First-principles data

When ordered SnSb0.75As0.25 (Pm-3m) is calculated with SCAN (remark: doubtful: it includes the strain energy of another functional's geometry), the energy of formation is 0.04 eV per atom. When Hf3Ge (Pm-3n) is calculated with PET-OMAD-S (machine-learned potential), the energy of formation is -0.30 eV per atom. When WCu (P4/nmm) is calculated with DFT-PBE, the energy of formation is 0.34 eV per atom. When NbWSi4 (P4/mmm) is calculated with DFT (LDA) (remark: doubtful: it includes the strain energy of another functional's geometry), the energy of formation is -0.50 eV per atom. We ran DFT-PBE on silica (Cc) (remark: doubtful: it includes the strain energy of another functional's geometry) and found that its energy of formation is -2.68 eV per atom. When SiO2 (Cc) is measured, the formation enthalpy is -907.4 kJ/mol (298.15 K, assessed thermochemical data). We ran DFT-r2SCAN on TiWCo6 (P-6m2) and found that its energy of formation is -0.01 eV per atom. We ran DFT-PBEsol on ordered Hf0.75Ti0.25C (Pm-3m) and found that its energy of formation is -0.96 eV per atom. We ran DFT (LDA) on W2BSi (P-6m2) (remark: doubtful: it includes the strain energy of another functional's geometry) and found that its energy of formation is -0.09 eV per atom.